First-principles data

formula, space group, functional, result, observed
Na2Sb4O7, "C2/c, no. 15", DD-r2SCANH with spin-orbit coupling, offset of the lowest direct gap above the band gap computed with DD-r²SCANH 0.26 eV, -
LiBr·H2O, "Pmma, no. 51", r2SCAN+rVV10, magnetization M 0.0 μB/atom, -
CaPdGa3, "Cmcm, no. 63", r2SCAN, ρ 6.22 g cm⁻³; decomposition energy (negative if stable) -18 meV atom⁻¹; cohesive energy Ec 3.59 eV per atom; N(EF) 0.24 per eV per atom, -
NaTaTe2, "P63/mmc, no. 194", HSE06+D3, formation energy -0.7 eV per atom, -
Ra2ZrSe4, "I4/mmm, no. 139", r2SCAN, mean atomic volume 33 Å3/atom, -
La2Si6O15, "P63/m, no. 176", r2SCAN, ion-clamped dielectric constant 2.73; frequency of the lowest Γ-point optical mode 53 cm-1; top of the phonon spectrum at Γ with the LO–TO correction applied 1186 cm-1, -
cadmium oxide (CdO), "P42/mnm, no. 136", HSE06, mean atomic volume 17 Å3/atom, CdO (Fm-3m): volume = 12.94 Å³/atom (diffraction)
Sc3ZrCu4, "Im-3m, no. 229", r2SCAN, magnetization M 0.0 μB/atom, -